MgTi<sub>2</sub>N (space group C2/m, monoclinic) | WC (remark: doubtful: it includes the strain energy of another functional's geometry) | energy of formation -1.1 eV per atom
Hf4AlC2Se (space group P-6m2), +0.75% biaxial strain in the (0001) plane | GGA-PBEsol | computed band gap 0.0 eV
HfZr<sub>3</sub>Ti<sub>3</sub>Ga (space group P3m1, trigonal) | DFT-LDA | density of states within about 0.4 eV of the Fermi level 1.133 states/eV per atom
RaMnTeO<sub>6</sub> (space group P312, trigonal) | SCAN | elastic Debye temperature 343.5 K
C4H3Cl2NS (space group P21/c), at 1.5 GPa | PET-OMAD-S+D3(BJ) (machine-learned potential) | volume 12 Å³ per atom [experiment: C4H3Cl2NS (P21/c) at ambient pressure: volume 15.05 Å³/atom (293 K, diffraction)]
ScTiNi<sub>4</sub>Al<sub>2</sub> (space group P-6m2, hexagonal) | TM | density of states within about 0.2 eV of the Fermi level 0.824 states/eV per atom
potassium metaaluminate (KAlO<sub>2</sub>) (space group Pbca, orthorhombic), +0.8% equibiaxial strain in (001) | GGA-PBEsol (remark: without LO-TO splitting) | top optical phonon 891 cm⁻¹
Fe<sub>3</sub>SiO (space group Cmcm, orthorhombic) | HISS | computed band gap 0.0 eV
CaAl<sub>2</sub>Sb (space group P4/mmm, tetragonal) | HSE | energy of formation -0.2 eV per atom
Cu2CdSiS4 (space group Ama2) | GGA-PBEsol | density of states within about 0.4 eV of the Fermi level 0.240 states/eV per atom
IrAg<sub>2</sub>CuAl<sub>4</sub> (space group P3m1, trigonal), +1% equibiaxial strain in (0001) | r²SCAN | volume 16 Å³ per atom
Ba<sub>2</sub>CoCuN (space group P4/mmm, tetragonal), cell parameters taken from Ba<sub>2</sub>CoAuN | HSE (remark: doubtful) | net moment 0.0 μB per atom
Al5GaP5As (space group Pmm2), +4.5% shear strain between [001] and [010] | PET-OMAD-S (machine-learned potential) | energy relative to the unstrained cell 7.040 meV/atom | shear stress 2.428 GPa
K<sub>2</sub>SnSeTe (space group P2<sub>1</sub>/m, monoclinic) | r²SCAN | extinction coefficient at 589 nm 0.834 | refractive index at 193 nm 1.352 | extinction coefficient at 193 nm 1.372
Be<sub>3</sub>CdS<sub>4</sub> (space group P-43m, cubic) | PET-OMat-S (machine-learned potential) | volume 17 Å³ per atom
CsKTi<sub>2</sub>O<sub>12</sub>I<sub>2</sub> (space group C2, monoclinic) | evGW@r2SCAN | computed band gap 5.6 eV
Ag<sub>2</sub>CdSiSe<sub>3</sub>Te (space group Cm, monoclinic), 0.5 GPa | MACE-MPA-0 (machine-learned potential) | volume 28 Å³ per atom
Sc<sub>2</sub>Ni<sub>2</sub>Ge<sub>3</sub> (space group Cmcm, orthorhombic), -1.5% equibiaxial strain in (001) | GGA-PBEsol | density of states within about 0.4 eV of the Fermi level 0.454 states/eV per atom | energy relative to the unstrained cell 5.387 meV/atom | mean in-plane stress, positive in tension -3.782 GPa
WAu4 (space group I4/m) | DFT-LDA | density of states within about 0.2 eV of the Fermi level 0.984 states/eV per atom
Pt<sub>3</sub>Ni (space group P4/mmm, tetragonal), +0.8% [001] uniaxial strain | EAM (force field) | volume 14 Å³ per atom
indium orthovanadate-V | HLE17 | hole mass (harmonic mean over directions) 1.409 m_e
NbW<sub>3</sub>S<sub>4</sub>Se<sub>4</sub> (space group P-6m2, hexagonal) | TM | density of states within about 0.4 eV of the Fermi level 0.224 states/eV per atom
cadmium diarsenide (CdAs<sub>2</sub>) (space group I4<sub>1</sub>22, tetragonal), -1.6% equibiaxial strain in (100) | HSE | volume 25 Å³ per atom
CoCu<sub>2</sub>Ni<sub>2</sub> (space group I4mm, tetragonal) | GGA-PBEsol | energy of formation 0.1 eV per atom